We ran DFT (LDA) on antimony at the silicon position (SbSi) in tetragonal Ba₃O₅Si [I4/mcm] (1-in-4 replacement) and found that its net spin moment of the cell is 1 μB and its largest spin moment on one atom is 0.212 μB.
We ran DFT (PBEsol) on B substituting for N (site 2 of 2) in Nb4CN3 [Cmmm] (8.33% B) and found that its density of states within about 0.4 eV of the Fermi level is 0.394 states/eV per atom.
In experiments on Cd0.5Zn0.5S0.5Se0.5 (wurtzite, P63mc), the band gap is 2.45 eV (film, 300 K, optical transmission). When a (112̄0) slab of rhombohedral CdSSeZn [R3m] (4.0-Å-thick slab) is calculated with DFT (r2SCAN), the computed smallest direct gap is 2.665 eV.
We ran DFT (PBE) on a (110) slab of anatase-type O₂Zr (5.7-Å-thick slab) and found that its mean distance to the nearest neighbour is 1.973 Å, its distance between the film's outermost nuclei is 4.631 Å and its shortest distance between two atoms is 1.950 Å.